Compound; Symmetry; Case; expt.; Functional; Remark; Result
Cd₇S₂Se₅; R3m; -; -; rev-vdW-DF2; -; calculated band gap Eg 0.38 eV
InGa4N5; I-4; -; -; DFT-PBEsol; -; "polycrystalline shear wave velocity 3.808 km s⁻¹; θD^el 550.1 K"
TiWN₂; R3̄m; -; -; DFT-PBE; -; density of states within about 0.2 eV of the Fermi energy 0.545 states/eV per atom
Ta2WMo2C5; P3m1; +2% biaxial strain in the (0001) plane; -; PET-OMAD-S (machine-learned potential); -; "energy relative to the unstrained structure 15.50 meV/atom; avg. in-plane stress (+ = tension) 11.37 GPa"
ZrCo₆Ge₃Si₃; P6̄m2; -1% equibiaxial strain in (0001); -; DFT-PBEsol; -; "density of states within about 0.4 eV of the Fermi energy 0.674 states/eV per atom; energy relative to the unstrained structure 3.055 meV/atom; avg. in-plane stress (+ = tension) -4.131 GPa"
beta-Si₃N₄; -; +0.75% [0001] uniaxial strain; -; non-SCC DFTB (tight binding); -; "energy relative to the unstrained structure 0.979 meV/atom; stress along the uniaxial loading direction (positive for tension) 3.945 GPa"
anti-CdCl2-type Cs₂O; -; -2.25% equibiaxial strain in (0001); -; DFT-PBEsol; -; CBM effective mass 0.36 mₑ
Ni4GeSi3; R3; -; -; DFT-PBEsol; -; density of states within about 0.2 eV of the Fermi energy 0.357 states/eV per atom
B2 LuAu; Pm-3m; -; volume = 21.35 Å³/atom (diffraction); SCAN; -; volume per atom 20.8 Å3/atom
AuCd3; Pm-3m; -; -; DFT-PBEsol; -; "density of states within about 0.2 eV of the Fermi energy 0.288 states/eV per atom; average vF 13.27 10⁵ m/s; modulus of rigidity (Hill average) 12.93 GPa; Young's modulus E in the Hill approximation 36.99 GPa; elastic stiffness coefficient c11 111.3 GPa; elastic stiffness coefficient c12 77.97 GPa"
CuTaSe3; Amm2; -; -; DFT-PBEsol; -; "density 8.013 g/cm^3; average nearest-neighbor distance 2.460 Å; unit-cell edge length a 3.921 Å; unit-cell edge length b 8.129 Å; c lattice constant 6.260 Å; average distance from the Se site to its first coordination shell 2.867 Å"
HfNCl; R-3m; -; -; r²SCAN+rVV10; -; minimum optical phonon frequency ω_min at the Γ point (imaginary modes negative) 110.2 1/cm
rock-salt YS; Fm3̄m; -; volume = 20.65 Å³/atom (diffraction); DFT-PBE; -; volume per atom 21.1 Å3/atom
NbTaC2; P4/mmm; -; -; DFT-PBEsol; -; minimum optical phonon frequency ω_min at the Γ point (imaginary modes negative) 181.6 1/cm
CoCuSb₆; Pmn2₁; -; -; DFT (LDA); -; density of states within about 0.4 eV of the Fermi energy 0.508 states/eV per atom
WSSe; R3m; at 1 GPa; -; vdW-DF-cx; -; volume per atom 18.4 Å3/atom
TaVSi2; R-3m; -; -; DFT-PBEsol; -; "density of states within about 0.2 eV of the Fermi energy 0.783 states/eV per atom; average vF 3.567 10⁵ m/s"
spinel Sn3N4; Fd-3m; -; -; MACE-MPA-0 (machine-learned potential); without LO-TO splitting; top zone-centre optical mode 646 1/cm
CdZnMo₂O₈; P2; -0.8% equibiaxial strain in (100); -; DFT-PBEsol; -; volume per atom 11.5 Å3/atom
Si₂CGe; R3m; -; -; r²SCAN+D3(BJ); -; density of states within about 0.2 eV of the Fermi energy 0.171 states/eV per atom
β-LiGaO₂; -; uniaxial ε_[010] = -1.5%, ε⊥ = 0; -; DFT-PBEsol; -; "average nearest-neighbor distance 1.871 Å; shortest O nearest-neighbour distance 1.846 Å; maximum distance from O to its first-shell neighbors 1.969 Å"
InGaAl₂P₄; P3m1; -; -; DFT-PBEsol; -; "density 3.493 g/cm^3; average nearest-neighbor distance 2.385 Å; unit-cell edge length a 3.922 Å; c lattice constant 12.93 Å; mean distance between the phosphorus site and the 4 closest atoms 2.411 Å"
Ti₄Co₇Ge₃Si₃; R3m; -1% equibiaxial strain in (0001); -; DFT-PBEsol; -; "energy relative to the unstrained structure 3.417 meV/atom; avg. in-plane stress (+ = tension) -4.416 GPa"
WMo3S8; Pmm2; +3% biaxial strain in the (010) plane, other dimensions held; -; r²SCAN+rVV10; -; "average nearest-neighbor distance 2.427 Å; shortest Mo nearest-neighbour distance 2.429 Å; maximum distance from Mo to its first-shell neighbors 2.440 Å"